Calculated properties

Crystal	Space group	System	Method	Remark	Result	lab value
As2SeTe2	R-3m	-	LAK	-	mean electron mass 0.11 electron masses	-
YMn2Ge2	I4/mmm	neutral Y interstitial, 25-atom cell	DFT (r2SCAN)	-	density of states within about 0.4 eV of the Fermi level 0.509 states/eV per atom; spin polarisation near the Fermi level -32.24 %; net spin moment of the cell 33.19 μB; largest spin moment on one atom 3.662 μB	-
GeOSe2Sr	P2_12_12_1	-	DFT (PBEsol)	-	mean electron mass 0.30 electron masses	-
GeSi5W3	-	(110) thin film, approximately 9 Å thick	WC	-	density of states within about 0.2 eV of the Fermi level 0.479 states/eV per atom	-
VCrIr6	P-6m2	Co substituting for Ir (site 2 of 2), 1 in 18	DFT (r2SCAN)	-	density of states within about 0.4 eV of the Fermi level 0.648 states/eV per atom	-
Co3Mo4	Cmmm	-	HSE12s	-	density of states within about 0.4 eV of the Fermi level 0.580 states/eV per atom	-
Cd2HgS3	Cm	point defect P_S (site 2 of 6), 1 in every 18 substituted	PET-OMat-S (machine-learned potential)	-	substitution energy 1.6 eV	-
O4SnSr2	Cmce	point defect Cd_Sn, 1 in every 4 substituted	DFT (r2SCAN)	-	substitution energy 5.6 eV	-
In2MgSr8	Immm	-	r2SCAN+D3(BJ)	-	density of states within about 0.4 eV of the Fermi level 0.783 states/eV per atom	-
B19 MoRh	Pmma	(100) surface, 13.1 Å film	HSE03	doubtful: it includes the strain energy of another functional's geometry	surface energy 2.5 J/m²	-
(11-20) Se2SnTa surface	P-6m2	film thickness 8.5 Å	MACE-MPA-0 (machine-learned potential)	-	surface energy 0.7 J/m²	-
La2Fe3	P-3m1	-	PBEsol+DMFT	-	largest lasting moment of a d shell in the paramagnet 1.808 μB; largest instantaneous moment of a d shell 2.376 μB	-
Co5Ni3Si4	Pm	-	hybrid DFT (HSE06)	-	density of states within about 0.4 eV of the Fermi level 0.407 states/eV per atom	-
AsNb5Te2	Pm	widely separated impurity pair	DFT (LDA)	-	density of states within about 0.4 eV of the Fermi level 0.693 states/eV per atom	-
AlGe2La	-	(001) thin film, thickness ≈ 7 Å, indices referred to the ordered cell, Cu substituted for the outermost Al	DFT (PBEsol)	-	mean distance to the nearest neighbour 2.612 Å; height between the outermost atoms 4.647 Å; distance from a replaced site to the nearest atom of the rest of the film 2.366 Å	-
TiPtPd	Pnma	neutral Pd vacancy, 24-atom cell	DFT (PBEsol)	-	density of states within about 0.4 eV of the Fermi level 0.680 states/eV per atom	-
W3MoS8	P-6m2	neutral S-on-Mo antisite, 48-atom cell, from the pure elements	rev-vdW-DF2	-	defect formation energy 5.9 eV	-
ordered Cd0.5Zn0.5Te	R3m	point defect In_Zn, 1 in every 7 substituted	PET-OMat-S (machine-learned potential)	-	substitution energy 0.5 eV	-
As2Li2Th	P-3m1	point defect Se_As, 1 in every 18 substituted	r2SCAN+SOC	doubtful: it includes the strain energy of another functional's geometry	substitution energy -0.7 eV	-
FeZn2	Cmcm	(001) surface, 10.5 Å film	r2SCAN+rVV10	doubtful	spin polarisation near the Fermi level -42.76 %	-
NaAlAsO4F	C2/c	-	mBJ	-	calculated widest gap near the Fermi level 6.376 eV; calculated gap between filled and empty levels 6.376 eV	-
PbBrI	Pnma	-	HSEsol	-	calculated smallest direct gap 3.432 eV	-
(100) O3VY surface	Pnma	film thickness 8.4 Å	DFT (PBEsol)	-	surface energy 1.5 J/m²	-
BaBr2F8	I-4	O substituting for F (site 2 of 4), 1 in 32	hybrid DFT (HSE06)	-	substitution energy 2.4 eV	-
Cu2GeHgSe2Te2	Fmm2	neutral point defect Se_Ge, 32-atom supercell	DFT (r2SCAN)	-	mean outward shift of the defect site's first shell of neighbours 0.219 Å; largest shift of a host atom 0.342 Å	-
CaCl2H12O6	P321	point defect S_O (3-fold site), 1 in every 12 substituted	rVV10	doubtful: it includes the strain energy of another functional's geometry	substitution energy 3.2 eV	-
linzhiite (FeSi2)	-	(110) facet, film thickness 5.7 Å	HISS	-	calculated band gap 0.0 eV	bulk FeSi2 (beta (orthorhombic), Cmce): band gap 0.81 eV (single crystal, 70 K, optical transmission)
MoN3Y	Ama2	neutral point defect V_Mo, 30-atom supercell	PBE0-1/3	-	calculated gap between filled and empty levels 2.539 eV; net spin moment of the cell 2 μB; largest spin moment on one atom 0.490 μB	-
(100) Ni6PdPt2 surface	P4_2/mnm	film thickness 11.5 Å	DFT (PBEsol)	-	work function 4.9 eV	-
AsNa2Rb	Pmmn	-	DFT (r2SCAN)	-	mean electron mass 0.12 electron masses	-
half-Heusler NbIrGe	F-43m	neutral Nb vacancy, 24-atom cell, from the pure elements	PET-OMat-S (machine-learned potential)	-	defect formation energy 4.0 eV	-
PtS4Se3Y8	R-3m	neutral point defect Se_S (site 1 of 2), 64-atom supercell	r2SCAN+SOC	-	density of states within about 0.4 eV of the Fermi level 0.436 states/eV per atom	-